Simulation summary

* rhombohedral Ge₂ZrSnO₆ (No. 160), under 3 GPa: PBEsol cell volume per atom 13.6 A^3/atom
* hexagonal Au₃Sb (No. 187): PBEsol cell volume per atom 19.2 A^3/atom
* LiNbS3 (R-3): PBEsol cell volume per atom 18.9 A^3/atom
* hexagonal K₄GeCS₆ (No. 189): PBE cell volume per atom 29.3 A^3/atom
* rhombohedral PbHg₆S₇ (No. 160): PBE cell volume per atom 28.2 A^3/atom
* In4PAsSb2 (P3m1): MACE-MPA-0+D3(BJ) (machine-learned potential) cell volume per atom 30.8 A^3/atom
* cubic KOs₂S₆ (No. 227), under 4 GPa: r2SCAN cell volume per atom 22.1 A^3/atom
* TeSO6 (R-3), at 4.5 GPa: PBE cell volume per atom 9.9 A^3/atom
* TiO2(B) (C2/m), -1.5% biaxial strain in the (001) plane: LDA cell volume per atom 11.3 A^3/atom [experiment: unstrained TiO2 (P42/mnm): volume 10.41 Å³/atom (diffraction)]
* orthorhombic BaCaHf₂O₆ (No. 25): MACE-MPA-0 (machine-learned potential) cell volume per atom 14.4 A^3/atom
* monoclinic Sc₃BN₄ (No. 6): PBEsol cell volume per atom 11.9 A^3/atom
* rhombohedral CaGa₂As₂ (No. 166), ε_[11-20] = -1%, uniaxial: PBE cell volume per atom 23.6 A^3/atom
* Mg2Zn2SSe3 (P3m1), -0.5% biaxial strain in the (0001) plane: PBEsol cell volume per atom 23.2 A^3/atom
* hexagonal TaGe (No. 194): SCAN cell volume per atom 21.3 A^3/atom
* rhombohedral GaAlAsSb (No. 160): PET-MAD-S 1.6 (machine-learned potential) cell volume per atom 25.8 A^3/atom
* tetragonal ordered Hf₀.₈Zr₀.₂C (No. 139): r2SCAN cell volume per atom 12.6 A^3/atom